Compound	Symmetry	System	Method	Remark	Result	measured
TiTaVN<sub>3</sub>	C2, no. 5	-	DFT (r2SCAN)	-	average DOS within approximately ±0.4 eV of the Fermi level 0.543 states/eV per atom	-
MoWO6	Amm2	-	DFT (PBEsol)	-	mean Mo–neighbor distance (6 nearest neighbors) 1.931 Å	-
Pt<sub>2</sub>Al<sub>3</sub>	P-3m1, no. 164	substitutional Sn impurity at the Al site (11-fold site), -0.8% (0001) epitaxial strain, dopant fraction 1/27	vdW-DF-cx	-	average DOS within approximately ±0.4 eV of the Fermi level 0.178 states/eV per atom	-
MnP-type PdGe (001) surface	Pnma, no. 62	12.4 Å thick	r2SCAN+D3(BJ)-ATM	-	work function Φ 4.6 eV	-
r-BN	-	atomically thin sheet, 5-layer stack	PBE0@PBE	-	calculated band gap 6.0 eV	BN (R3m): optical gap 6.15 eV (film, 1 layer, 4 K, deep-UV reflectance contrast)
TaTiO<sub>4</sub> (010) surface	Cmmm, no. 65	10.2 Å thick	DFT (PBE)	-	work function Φ 4.2 eV	-
MnReGe<sub>2</sub> (001) surface	P2<sub>1</sub>, no. 4	9.6 Å thick	DFT (r2SCAN)	doubtful: it includes the strain energy of another functional's geometry	surface energy γ 2.1 J/m^2	-
C40 TaSi2	P6222	(0001) surface, 13.2 Å film	r2SCAN+SOC	doubtful: it includes the strain energy of another functional's geometry	surface energy γ 2.5 J/m^2	-
YB<sub>6</sub>	Pm-3m, no. 221	-	r2SCAN+rVV10	-	average DOS within approximately ±0.4 eV of the Fermi level 0.118 states/eV per atom	-
Sb<sub>2</sub>Te<sub>3</sub>	R-3m, no. 166	neutral Li interstitial defect, 35 atoms per supercell	PBE+D3(BJ)	-	max. displacement of host atoms 0.165 Å	-
HfS2	-	neutral S-on-Hf antisite in a sheet, 36-atom cell	DFT-LDA	doubtful	ionisation energy 6.4 eV	-
HfZrSSe3	P3m1	As substituting for Se (site 1 of 3), 1 in 12	rev-vdW-DF2	doubtful	net spin magnetisation per cell 0.148 Bohr magnetons; maximum site-projected spin moment 0.026 Bohr magnetons	-